| Crystal | Symmetry | Case | Theory | Remark | Result | experiment |
|---|---|---|---|---|---|---|
| Hf1 Mg1 Si1 | P63/mmc, no. 194 | - | WC | - | V/N 18 Å³ per atom | - |
| S4 Sn1 V1 | - | atomically thin sheet, ε_biax = +1.5% in plane | DFT-LDA | - | electron work function 6.1 eV | - |
| Ba2BiSbO6 | R-3 | +1.6% biaxial strain in the (10-10) plane | MACE-MPA-0 (machine-learned potential) | - | min. optical phonon freq. at Γ (imag. as negative) 56.47 1/cm | - |
| PNbC2 | P63mc | - | rev-vdW-DF2 | - | density of electronic states g(E) within roughly 0.2 eV on either side of the Fermi level 0.744 states/eV per atom | - |
| Cd4 S3 Te1 | P-43m, no. 215 | - | PET-MAD-S 1.6+D3(BJ) (machine-learned potential) | without LO-TO splitting | ω_max(Γ) 272 1/cm | - |
| MgV2C4O12 | C2 | - | PBE+U | - | lattice constant a 8.789 Å; lattice constant b 8.623 Å; c-axis lattice parameter 5.874 Å; lattice parameter β (conventional cell) 109.7 ° | - |
| In3PAs2 | P3m1 | - | WC | - | V/N 27 Å³ per atom | - |
| ilmenite cadmium titanate | - | - | WC | - | calculated band gap E_g 3.0 eV | CdTiO3 (R-3): band gap 3.98 eV (film, 125.07 nm, UV-Vis transmission) |
| Ga2TeSe | P3m1 | at 4 GPa | r2SCAN+D3(BJ) | - | lattice constant a 3.833 Å; c-axis lattice parameter 31.09 Å; density ρ 5.810 g cm⁻³; mean nearest-neighbor separation 2.455 Å; minimum first-shell distance around Se 2.464 Å; maximum first-shell bond length around selenium 2.468 Å | - |
| TiC | P63/mmc | - | WC | - | V/N 12 Å³ per atom | TiC (Fm-3m): volume 10.13 Å³/atom (diffraction) |
| Ga1 N6 Sc4 Y1 | Cm, no. 8 | (100) in-plane biaxial strain of -0.5% | PET-OMat-S (machine-learned potential) | - | V/N 12 Å³ per atom | - |
| C14 Fe2W | - | - | DFT (r2SCAN) | doubtful: it includes the strain energy of another functional's geometry | E_form 0.2 eV atom⁻¹ | - |
| Ca3 In2 N2 Zr3 | P-4m2, no. 115 | - | PET-MAD-S 1.6 (machine-learned potential) | - | second-order elastic constant C44 60.28 GPa | - |
| Cd2 Mn1 Te4 Zn1 | Cm, no. 8 | - | HSEsol | - | maximum site-projected spin moment 4.497 μB | - |
| Ti2C (dititanium carbide) | Fd-3m, no. 227 | - | DFT (r2SCAN) | - | density of electronic states g(E) within roughly 0.4 eV on either side of the Fermi level 0.473 states/eV per atom | - |
| Al2 S1 Se1 | P-6m2, no. 187 | (0001) in-plane biaxial strain of -1.6% | r2SCAN+D4 | - | V/N 23 Å³ per atom | - |
| PbSiSb2 | R3m | at 2 GPa | SCAN | doubtful: the k-mesh, or the interpolation on it, may be too coarse | density of electronic states g(E) within roughly 0.2 eV on either side of the Fermi level 0.353 states/eV per atom | - |
| Cu1 In1 Ir4 O8 | F-43m, no. 216 | +2.4% strain applied along the [110] axis | DFT (PBE) | - | density of electronic states g(E) within roughly 0.4 eV on either side of the Fermi level 0.327 states/eV per atom; total energy per atom referenced to zero strain 2.112 meV atom⁻¹; uniaxial stress (tension positive) 2.418 GPa | - |
| Sn3C2Ge | P3m1 | - | DFT (PBE) | doubtful: the k-mesh, or the interpolation on it, may be too coarse | density of electronic states g(E) within roughly 0.2 eV on either side of the Fermi level 0.248 states/eV per atom | - |
| F6 In1 Li3 | Fm-3m, no. 225 | - | DFT (r2SCAN) | - | conduction-band effective mass 0.70 m_0 | - |
| CSi7 | R3 | +0.8% biaxial strain in the (0001) plane | DFT (PBEsol) | - | V/N 16 Å³ per atom | - |
| Ge1 In2 O7 Si1 | Cm, no. 8 | - | PBE0@PBE | - | calculated band gap E_g 4.7 eV | - |
| Pb1 Si1 | I-4m2, no. 119 | - | DFT (PBE) | - | density ρ 7.966 g cm⁻³; mean nearest-neighbor separation 2.902 Å; lattice constant a 5.588 Å; c-axis lattice parameter 3.142 Å; average Si-site bond length (6 nearest neighbors) 2.982 Å | - |
| Zr3Se2S4 | P-1 | - | HSE06@PBE | - | calculated band gap E_g 1.6 eV | - |